Calculated properties

GeSi4C5 (R3m), on the lattice of PbSi4C5 / PBE / theoretical smallest direct gap 2.707 eV
rock-salt CaS (Fm-3m), +1% uniaxial strain along [001] / revPBE / theoretical smallest direct gap 3.297 eV; vs experimental value: unstrained CaS (NaCl structure, Fm-3m): smallest direct gap 5.34 eV (2 K, at X)
monoclinic silicon(IV) oxide (C2, no. 5), -1% biaxial strain parallel to (001) / LDA / theoretical smallest direct gap 6.852 eV; vs experimental value: unstrained SiO2 (P42/mnm): optical gap 8.75 eV (single crystal, 290 K, optical absorption threshold)
rhombohedral tin silicide SnSi₁₁ (R3, no. 146), at the lattice parameters of GeSi₁₁ / optB88-vdW / theoretical smallest direct gap 1.054 eV
tetragonal ordered Sn₀.₅Ge₀.₅O (P4/nmm, no. 129), -0.8% biaxial strain parallel to (001) / HSE06@PBE / theoretical smallest direct gap 2.703 eV
trigonal ordered In₀.₅Ga₀.₅P (P3m1, no. 156) / PW91 / theoretical smallest direct gap 0.451 eV; vs experimental value: In0.5Ga0.5P (alloy, F-43m): band gap 1.98 eV
rhombohedral aluminum indium oxide AlInO₃ (R3c, no. 161) / HSE06@PBE / theoretical smallest direct gap 4.037 eV
CaBe2As2 (P-3m1), +2% uniaxial strain along [0001] / PBEsol / theoretical smallest direct gap 1.075 eV
rhombohedral AgAlSSe (R3m, no. 160) / LAK / theoretical smallest direct gap 0.390 eV
hexagonal boron nitride (P6₃/mmc, no. 194), +1% biaxial strain parallel to (0001) / PBE0@PBE / theoretical smallest direct gap 5.554 eV; vs experimental value: BN (hexagonal (layered), P63/mmc): smallest direct gap 6.42 eV (film, 300 K, photocurrent excitation spectroscopy)
Hf2ZrTiO8 (P-42m), +1.5% biaxial strain in the (001) plane / HSE06 / theoretical smallest direct gap 5.183 eV
hexagonal pentafluorophosphorane (P6₃/mmc, no. 194) / PBEsol+D3(BJ) / theoretical smallest direct gap 7.094 eV
monoclinic silver antimonide AgSb₂ (P2₁/c, no. 14) / PBE+D3(BJ) / theoretical smallest direct gap 0.573 eV
orthorhombic In₂VPO₈ (Amm2, no. 38), +3.6% biaxial strain parallel to (001) / r²SCAN / theoretical smallest direct gap 3.341 eV
tetragonal barium strontium tin oxide Ba₂SrSn₃O₉ (P4/mmm, no. 123), +1.5% biaxial strain parallel to (001) / PBEsol / theoretical smallest direct gap 1.324 eV
orthorhombic HfGe₂SiO₈ (Cmmm, no. 65), +2.4% axial strain in the [010] direction / HSE06@PBE / theoretical smallest direct gap 4.131 eV
orthorhombic anhydrous cadmium sulfate (Cmcm, no. 63) / HSE06@PBE / theoretical smallest direct gap 5.556 eV
beta-trigermanium tetranitride (P6₃/m, no. 176), +1% biaxial strain parallel to (0001) / BLYP / theoretical smallest direct gap 1.444 eV
hexagonal lanthanum sesquioxide, sheared by +4.5% between the [11̄00] and [112̄0] axes / r²SCAN / theoretical smallest direct gap 4.373 eV; vs experimental value: La2O3 (C-form, Ia-3): optical gap 5.6 eV (film, onset of strong absorption, UV absorption edge)
monoclinic zirconium disulphide (P2₁/c, no. 14), +1.6% biaxial strain parallel to (010), zero out-of-plane strain / PBE0@PBE / theoretical smallest direct gap 2.679 eV
monoclinic yttrium tantalum niobium oxide Y₂TaNbO₈ (C2, no. 5) / PW91 / theoretical smallest direct gap 3.814 eV
tetragonal strontium hafnium zirconium oxide Sr₃HfZr₂O₉ (P4/mmm, no. 123), [001] axis strained by +2%, remaining dimensions unchanged / revTPSS / theoretical smallest direct gap 3.774 eV
cuprite red copper oxide, +2.4% biaxial strain parallel to (001) / GW (G₀W₀@PBEsol) / theoretical smallest direct gap 0.908 eV; vs experimental value: unstrained Cu2O (cuprite, Pn-3m): band gap 2.2 eV
tetragonal HfZrTiSiO₈ (I4̄m2, no. 119), -1% biaxial strain parallel to (110) / GW (G₀W₀@PBE) / theoretical smallest direct gap 5.938 eV
hexagonal beryllium difluoride (P6₂22, no. 180) / GW (G₀W₀@PBE) / theoretical smallest direct gap 12.70 eV
wurtzite gallium(III) antimonide / B3LYP (remark: doubtful: the run may have ended in a false, metastable or unconverged electronic or spin state) / theoretical smallest direct gap 0.354 eV; vs experimental value: GaSb (P63mc): band gap 0.84 eV (nanostructure, monochromated valence EELS onset)
α-germanium(II) sulfide, -1% axial strain in the [010] direction / LDA / theoretical smallest direct gap 1.061 eV; vs experimental value: unstrained GeS (Pnma): smallest direct gap 1.7 eV (single crystal, 20 K, photoreflectance)
PbHfNP, two-dimensional (2D) nanosheet, in-plane strain: +3%, biaxial / r²SCAN (remark: doubtful: the gap is so narrow that the bands may be crossed or inverted) / theoretical smallest direct gap 1.425 eV
BaPbSn2O6 (Amm2), +1% biaxial strain in the (001) plane / HSE06 / theoretical smallest direct gap 3.187 eV
monoclinic ordered Ge₀.₂₅Si₀.₇₅O₂ (P2/m, no. 10) / GLLB-SC / theoretical smallest direct gap 6.371 eV
Al3PAsSb (P3m1) / PBEsol+D3(BJ) / theoretical smallest direct gap 0.771 eV
Sn4Se5S3 (Cm), Cm order with 50% unlike pairs / PBE0@PBE / theoretical smallest direct gap 2.129 eV